Calculated properties

[DFT (r2SCAN)] Ga2AsP in P-4m2, superlattice with a 4 + 4 repeat: calculated energy band gap = 1.51 eV [expt.: GaP0.5As0.5 (alloy, F-43m): band gap 2.05 eV]
[DFT (r2SCAN)] NiCuAl in P3m1: density of states N(E) averaged over approximately EF ± 0.4 eV = 0.556 states/eV per atom
[DFT (PBEsol)] Cu2ScGaO4 in P-6m2, superlattice with a 2 + 2 repeat: ΔEf = -1.88 eV per atom
[DFT-LDA] ReMoSSeTe2 in P3m1, superlattice with a 1 + 1 repeat: calculated energy band gap = 0.00 eV
[DFT (PBEsol)] SnGe3Se4 in Cm: average volume per atom = 23.0 Å^3/atom
[hybrid DFT (HSE06)] CoI2, sheet, bilayer, 180° twist, I on top of I (remark: doubtful: this k-mesh is coarse for a metal): workfunction = 5.41 eV
[EAM (force field)] Ta4MoWCo2 in P4/mmm, superlattice with a 1 + 1 repeat: average volume per atom = 15.9 Å^3/atom
[AM05] CsAuO in Cmcm: calculated energy band gap = 1.67 eV
[DFT (PBE)] Bi2ScFeO6 in R3, superlattice with a 1 + 1 repeat: ρ_calc = 7.518 g/cm³, avg. NN distance rNN = 2.071 Å, unit-cell edge length a = 5.714 Å, c = 14.40 Å, average distance from Fe to its 6 nearest neighbors = 2.090 Å, average distance from Sc to its 6 nearest neighbors = 2.134 Å
[DFT (PBEsol)] MnNi3Al2Zn2 in P4mm, superlattice with a 2 + 2 repeat: average volume per atom = 11.9 Å^3/atom
[PBE+D3] CdHgO2 in P3m1: average volume per atom = 17.7 Å^3/atom [expt.: CdHgO2 (C2/m): volume 15.04 Å³/atom (diffraction)]
[SCAN] Ta3Sb in Pm-3n (remark: doubtful: it includes the strain energy of another functional's geometry): ΔEf = -0.16 eV per atom